Calculated properties

orthorhombic Sr2Si (Pnma), (010) surface, 10.3 Å film
functional: DFT-PBE
E_vac − E_CBM: 2.47 eV

wurtzite ZnS (P6_3mc), (10-10) slab, t_film = 10.0 Å
functional: DFT-PBE
E_vac − E_CBM: 3.76 eV
experiment: ZnS (cubic, F-43m): electron affinity = 3.9 eV (298 K)

rhombohedral PbZnS2 (R3m), (11-20) slab, t_film = 5.8 Å
functional: DFT-PBEsol
γ_surf: 0.36 J m⁻²

rhombohedral ordered In0.5Ga0.5S0.5Se0.5 (R3m), isolated sheet, layer number N = 1
functional: rev-vdW-DF2
remark: doubtful: it includes the strain energy of another functional's geometry
ΔH_f: -0.51 eV atom⁻¹

orthorhombic MoMn (Cmmm), (010) slab, t_film = 8.5 Å
functional: DFT-PBEsol
DOS near E_F (about ±0.2 eV): 1.146 states/eV per atom
spin polarisation of the electronic states near the Fermi level: 23.87 %
largest local magnetic moment (spin contribution): 2.148 μ_B

monoclinic LaScSi2O7 (C2), point defect Vac_Si^×, 33 atoms per supercell
functional: DFT-PBE
total spin moment per cell: 2 μ_B
largest local magnetic moment (spin contribution): 0.605 μ_B

monoclinic NbWS4 (Cm)
functional: optB88-vdW
mean atomic volume: 19.0 A^3/atom

HfZrSiGeO8 (I-4m2)
functional: MACE-MPA-0 (machine-learned potential)
K_0: 201 GPa

Si2N2O (Cmc21), (010) surface, 5.5 Å film
functional: hybrid DFT (HSE06)
E_vac − E_VBM: 7.27 eV

O3-type NaCrS2 (R-3m), point defect Vac_Na^×, 28 atoms per supercell
functional: DFT (r2SCAN)
total spin moment per cell: 20 μ_B
largest local magnetic moment (spin contribution): 2.792 μ_B

GaTe, point defect Te_Ga^× in a sheet, 36 atoms per supercell
functional: PBE+D4
WF: 4.46 eV

scheelite-type SrMoO4, (001) slab, t_film = 6.1 Å
functional: HSE06@PBE
E_vac − E_CBM: 2.66 eV

monoclinic ordered Zr0.5Ti0.5Si0.5Ge0.5 (Pm), point defect Al_Si (next to 2 Ge, 4 Ti and 3 Zr), 25% Al-doped
functional: DFT-PBEsol
DOS near E_F (about ±0.4 eV): 0.419 states/eV per atom

alpha-BiNbO4, point defect Cl_O (2-fold site), 1 in every 32 substituted
functional: DFT-PBE
total spin moment per cell: 1 μ_B
largest local magnetic moment (spin contribution): 0.172 μ_B

orthorhombic GaAl2Sb3 (Imm2), (010) slab, t_film = 6.6 Å
functional: HSE06@PBE
calculated electronic band gap: 0.62 eV

WSSe (R3m), sheet, 2 layers
functional: DFT (LDA)
remark: doubtful
E_vac − E_CBM: 3.54 eV

monoclinic RuCoAl2 (P2_1)
functional: PET-OMat-S (machine-learned potential)
remark: without LO-TO splitting
top zone-centre optical mode: 404 cm-1

CuAlCr4S8 (I-4m2), neutral Cu-on-S antisite (next to 1 Al and 3 Cr), 28-atom cell
functional: DFT-PBE
average outward displacement of the defect's nearest neighbors: 0.076 angstrom
largest host-atom relaxation distance: 0.125 angstrom

monoclinic ordered Sn0.1Si0.4Ge0.5 (Cm), point defect P_Ge (next to 4 Si), 1 in every 15 substituted
functional: DFT-PBE
calculated highest occupied to lowest unoccupied eigenvalue gap: 0.000 eV

tetragonal GeSi2 (I-4m2), (100) slab, 5.9 Å film with H-terminated surfaces
functional: DFT-PBE
E_vac − E_CBM: 3.31 eV

roquesite (CuInS2), (110) slab, t_film = 7.9 Å
functional: DFT-PBE
average nearest-neighbor distance: 2.322 angstrom
slab thickness between the outermost nuclei: 6.332 angstrom
shortest interatomic distance d_min: 2.221 angstrom

orthorhombic ordered Ge0.5Si0.5O2 (C222_1), (110) slab, t_film = 10.0 Å
functional: DFT-PBEsol
average nearest-neighbor distance: 1.673 angstrom
slab thickness between the outermost nuclei: 6.586 angstrom
shortest interatomic distance d_min: 1.631 angstrom

rhombohedral AlF3 (R-3m)
functional: WC
K_0: 126 GPa
experiment: AlF3 (R-3c): bulk modulus = 53.06 GPa (powder, 295 K, diamond-anvil X-ray diffraction)

trigonal ordered Cd0.5Zn0.5Se (P3m1), (11-20) slab, t_film = 8.3 Å
functional: DFT-PBEsol
E_vac − E_CBM: 4.07 eV

δ-GaSe (P63mc), sheet, 1 layer
functional: PBE+D4
E_vac − E_CBM: 3.87 eV
experiment: GaSe (phase not stated): electron affinity = 3.35 eV

trigonal Cd2PI (P3m1), (11-20) slab, t_film = 10.9 Å
functional: DFT-PBEsol
E_vac − E_VBM: 5.01 eV

rhombohedral ScGa2AlO6 (R3), point defect Hf_Sc, 1 in every 4 substituted
functional: DFT-PBE
cell parameter a: 5.127 angstrom
cell length c: 13.67 angstrom
⟨d⟩ from the doped site to its 6 NNs: 2.104 angstrom
relative variation of the volume per atom: 2.155 %

hexagonal TaSe2 (P6_3/mmc), isolated sheet, layer count 4
functional: DFT (LDA)
WF: 5.70 eV
experiment: TaSe2 (P63/mmc): work function = 5.5 eV (film, 4 layers, in-situ ultraviolet photoemission)

orthorhombic HfZrO3S (Pmm2)
functional: hybrid DFT (HSE06)
calculated largest energy gap near the Fermi level: 3.164 eV
calculated highest occupied to lowest unoccupied eigenvalue gap: 3.164 eV

GaAlP2 (Cm)
functional: DFT (r2SCAN)
ΔH_f: -0.63 eV atom⁻¹

ZrNbC2 (R-3m)
functional: DFT (r2SCAN)
cell parameter a: 3.240 angstrom
cell length c: 15.94 angstrom

tetragonal HfSnO4 (I4_1md), (110) slab, t_film = 9.6 Å
functional: DFT-PBEsol
γ_surf: 1.37 J m⁻²